DFT results

crystal & symmetry & case & observed & functional & remark & volume [Å³ per atom] \\
\hline
VTaHf$_{2}$S$_{4}$Se$_{4}$ & No. 12 & - & - & r2SCAN+rVV10 & - & 22.3 \\
AgAu$_{3}$ & No. 139 & - & - & optB86b-vdW & - & 17.4 \\
Mo$_{4}$WTa & No. 65 & (010)-plane biaxial strain: -3% & - & r²SCAN & - & 15.4 \\
SnPdTi$_{6}$ & No. 200 & - & - & PET-MAD-S 1.6 (machine-learned potential) & - & 16.8 \\
GaCsTe$_{2}$ & No. 2 & - & GaCsTe2 (C2/c): volume 38.40 Å³/atom (diffraction) & r²SCAN & - & 42.5 \\
RuPb2 & I4/mcm & at 3 GPa & - & r²SCAN & - & 21.2 \\
In$_{2}$AuAgSe$_{4}$ & No. 82 & - & - & r2SCAN+D3(BJ) & - & 27.4 \\
GaTi$_{2}$N & No. 166 & under 20 GPa pressure & - & r²SCAN & - & 11.7 \\
WTiSSe$_{3}$ & No. 156 & - & - & r2SCAN+rVV10 & - & 20.7 \\
Mg4GaSn & P4/mmm & - & - & HSE & - & 24.3 \\
NaScF$_{4}$ & No. 123 & - & NaScF4 (P31): volume 12.50 Å³/atom (293 K, diffraction) & rev-vdW-DF2 & - & 11.8 \\
CsRb2TlCl4 & P2/m & - & - & HSE & - & 37.9 \\
AuTiHf & No. 129 & - & - & vdW-DF3-opt2 & - & 18.3 \\
BiSbS2F2 & Pmn21 & - & - & SCAN+rVV10 & - & 18.5 \\
Pt$_{2}$La$_{2}$IBr & No. 12 & - & - & rev-vdW-DF2 & - & 31.7 \\
CdK$_{2}$GeS$_{4}$ & No. 5 & - & - & WC & - & 26.4 \\
ordered AlAs$_{0.5}$Sb$_{0.5}$ & No. 115 & - & - & GGA-PBEsol & doubtful & 26.0 \\
NaIH6 & R-3m & - & - & HSE & - & 19.0 \\
FrNaCuPo2 & I-4m2 & - & - & r²SCAN & - & 34.9 \\
GeSn4SeTe4 & I4mm & - & - & PET-OMAD-S (machine-learned potential) & - & 29.1 \\
W$_{3}$Ta$_{2}$Nb & No. 123 & - & - & GGA-PBEsol & - & 16.5 \\
CsCl-type rhodium aluminide & - & uniaxially strained by -2% along [110] & - & PET-OMat-S (machine-learned potential) & - & 13.4 \\
W$_{2}$ZrN$_{3}$ & No. 155 & - & - & GGA-PBEsol & - & 10.6 \\
GaB$_{2}$NAs$_{2}$ & No. 156 & under 6 GPa pressure & - & MS0 & - & 12.6 \\